r2SCAN gives a cadmium-on-gold substitution (next to 5 Au and 6 Cu) in Au₆Cu₅ (space group #71) (1 in 18) a density of states N(E) averaged over approximately EF ± 0.4 eV of 0.284 states/eV per atom.

optB88-vdW gives SrZnBi₂ (space group #139) (remark: doubtful) a density of states N(E) averaged over approximately EF ± 0.4 eV of 0.235 states/eV per atom.

DD-RSH-CAM gives SnGe₄SiN₈ (space group #82) a calculated maximum gap around the Fermi energy of 3.797 eV and a calculated gap between the highest occupied and lowest unoccupied levels of 3.797 eV.

PET-OMAD-S (machine-learned potential) predicts that YPdAs (space group #62) (remark: without LO-TO splitting) has a highest Γ-point phonon frequency of 219 1/cm.

rev-vdW-DF2 predicts that CsPdO₆I (space group #149) has a CBM effective mass of 2.00 m0.

HSE06 predicts that a neutral Zr-on-Ag antisite (site 1 of 2) in K2Ag2ZrS4 (space group C2) (36-atom cell) has a calculated maximum gap around the Fermi energy of 1.436 eV, a calculated gap between the highest occupied and lowest unoccupied levels of 0.949 eV, a total spin magnetic moment of the cell of 1 μ_B and a maximum site-projected spin moment of 0.170 μ_B.

PBEsol gives an arsenic-on-selenium substitution in Cs₂CaSe₂ (space group #15) (1 in 12) (remark: doubtful: two programs disagree under PBEsol) a maximum site-projected spin moment of 0.522 μ_B.

r2SCAN gives a ruthenium-on-titanium substitution in rock-salt titanium carbide (1 in 16) a density of states N(E) averaged over approximately EF ± 0.4 eV of 0.288 states/eV per atom.

r2SCAN gives ZrTi₂Ru₃ (space group #123) a calculated energy gap of 0.00 eV.

HSE06 gives the (0 0 1) facet of SrPtIn (space group #198) (7.0 Å film) (remark: doubtful: it includes the strain energy of another functional's geometry) a surface energy σ of 0.74 J/m2.

LDA predicts that the (101) surface of L10 VIr (space group P4/mmm) (4.4 Å film) has a vacuum work function of 4.43 eV.

rVV10+SOC gives the (0001) facet of NbIr₃ (space group #194) (8.9 Å film) a vacuum work function of 5.52 eV.

HISS gives the (010) surface of BaAg2GeS4 (space group I222) (10.3 Å film) a valence band maximum below the vacuum level of 6.24 eV.

r²SCAN+SOC gives the (0 0 1) facet of RbAgS₃ (space group #15) (14.0 Å film) (remark: doubtful: it includes the strain energy of another functional's geometry) a surface energy σ of 0.14 J/m2.

MACE-MPA-0 (machine-learned potential) predicts that strontium metasilicate (SrSiO₃) (space group #33) has an average volume per atom of 17.6 Å³/atom. Experiment gives SrSiO3 (C2/c) a volume of 14.87 Å³/atom (293 K, diffraction).

PBEsol+U gives LiZnCdGaSe₄ (space group #82) an average volume per atom of 23.8 Å³/atom.

MACE-MPA-0 (machine-learned potential) predicts that an indium-on-aluminum substitution in CuAlI₄ (space group #82) (1 in 5) has a substitution energy of 0.66 eV.

rVV10 gives a two-dimensional structure of ScBi₂SbSe₆ (space group #8) (2 layers) a directionally averaged hole effective mass (harmonic mean) of 1.140 m0.

HSE06 predicts that a (100) film of MnPd2Ga (about 8 Å thick ({110} on the underlying tetragonal axes), with In for the outermost Ga) has a calculated energy gap of 0.00 eV.

HSE06 predicts that SnSi3O8 (space group P-4m2) (remark: doubtful) has a directionally averaged hole effective mass (harmonic mean) of 2.256 m0.

HSE06+D3 gives Sc2CF2 (space group R-3m) a calculated energy gap of 1.90 eV.

r2SCAN predicts that a (010) film of Hf2NiGeSi (about 8 Å thick (on the ordered crystal's own axes)) has a density of states N(E) averaged over approximately EF ± 0.2 eV of 0.702 states/eV per atom.

LDA predicts that a two-dimensional structure of gamma-indium monoselenide (space group #160) (3 layers) has a calculated smallest valence-to-conduction band gap at the same k-point of 0.690 eV. In experiments on bulk InSe (rhombohedral, R3m), the smallest direct gap is 1.35 eV.

PBEsol predicts that a germanium-on-niobium substitution in A15 niobium-tin (1 in 24) has a substitution energy of -0.02 eV.